Crystal & Symmetry & System & Functional & Remark & Theoretical band gap [eV] & expt. \\
\hline
cubic YOF & F-43m & - & WC & - & 5.72 & YOF (R-3m): band gap 7.2 eV (powder) \\
AsSbSTe₂ & R3m, No. 160 & at 4 gigapascals & HSE06@PBE & doubtful: the step to a band edge, which was taken from another method's bands, may not hold here & 0.20 & - \\
hexagonal close-packed Y & - & at 4 gigapascals & DFT-PBE & - & 0.00 & Y (α, P63/mmc) at ambient pressure: band gap 0 eV (a metal, no gap) \\
SrCl₂ & Pnnm, No. 58 & - & GW (G₀W₀@PBE) & - & 7.93 & SrCl2 (Fm-3m): band gap 7.5 eV \\
2H-AlP & - & +3% strain along [112̄0], no Poisson relaxation & DFT-HSE06 & - & 2.36 & unstrained AlP (zincblende, F-43m): band gap 2.4 eV (indirect) \\
Pt4GeSi & Pmmn & - & DFT-PBE & - & 0.00 & - \\
Ga₂AlPAs₂ & P3m1, No. 156 & (0001) plane strained biaxially by -1% & HSE06@PBE & - & 1.65 & - \\
Pb2Sn2O5Te & I422 & at 2 GPa & DFT-HSE06 & - & 0.00 & - \\
Sc5AlN6 & C2/m & +2% biaxial strain in the (001) plane, other dimensions held & DFT-PBEsol & - & 0.15 & - \\
TaNb2N3 & P-6m2 & +2.25% biaxial strain in the (0001) plane, other dimensions held & DFT (LDA) & - & 0.00 & - \\
HfOTe & P6̄m2, No. 187 & in the PtOTe lattice & DFT-PBEsol & - & 0.00 & - \\
Bi₅Sb₃ & R3m, No. 160 & at 3 gigapascals & DFT-HSE06 & - & 0.00 & - \\
Al₂Te₃ & R3, No. 146 & - & GW (G₀W₀@PBE) & - & 1.48 & Al2Te3 (phase not stated): band gap 2.5 eV \\
NbWS4 & P-6m2 & on the lattice of NbWSe4 & DFT-PBE & - & 0.00 & - \\
ScGa₂AlSe₆ & R3, No. 146 & - & DFT-PBE & - & 0.80 & - \\
Cs₂MoNaF₆ & Fm3̄m, No. 225 & (111) plane strained biaxially by -1.2% & DFT-PBEsol & - & 1.92 & - \\
GeSiC₂ & R3m, No. 160 & - & DFT-PBE & - & 1.43 & - \\
Ge₃Si & P3m1, No. 156 & shear strain of +6.75% between the [0001] and [112̄0] directions & LDA (VWN) & - & 0.00 & - \\
WMoO₆ & P4/nmm, No. 129 & (110) plane strained biaxially by +1% & DFT-PBEsol & - & 0.40 & - \\
Ge3N4 & I-43d & - & DFT-PBE & - & 1.92 & - \\
CdZnTe₂ & R3m, No. 160 & - & revTPSS & - & 0.83 & - \\
NaPb₃ & P4/mmm, No. 123 & (110) plane strained biaxially by -2.25% & r2SCAN+rVV10 & - & 0.00 & unstrained NaPb3 (cubic, Pm-3m): band gap 0 eV (a metal, no gap) \\
Ag₂IBr & Imma, No. 74 & - & DFT (LDA) & - & 0.38 & - \\
HgZn₃Te₄ & Amm2, No. 38 & uniaxial [010] strain of -2% & HSE06@PBE & - & 1.47 & - \\
HfGeSiO6 & P2 & - & rSCAN & - & 5.04 & - \\
FeCoAgPb & F4̄3m, No. 216 & at 6 gigapascals & DFT-PBEsol & - & 0.00 & - \\
ScAl₃N₄ & Pm3̄m, No. 221 & - & DFT (LDA) & - & 1.96 & - \\
LaNi2As2 & P4/nmm & -2.4% biaxial strain in the (001) plane & DFT-PBE & - & 0.00 & - \\
Ga₄TeSe₂S & P3m1, No. 156 & P3m1 ordering, 25% unlike pairs & PBE+D3(BJ) & - & 0.57 & - \\
Pb₃GeO₄ & Cm, No. 8 & at 3 gigapascals & PBE+rVV10L & - & 1.40 & - \\
TaMoCuAl₅ & P4/mmm, No. 123 & under biaxial strain of -3% in the (001) plane, other dimensions fixed & DFT-PBEsol & - & 0.00 & - \\
MnFe2PdNi8 & P4mm & - & DFT-r2SCAN & - & 0.00 & - \\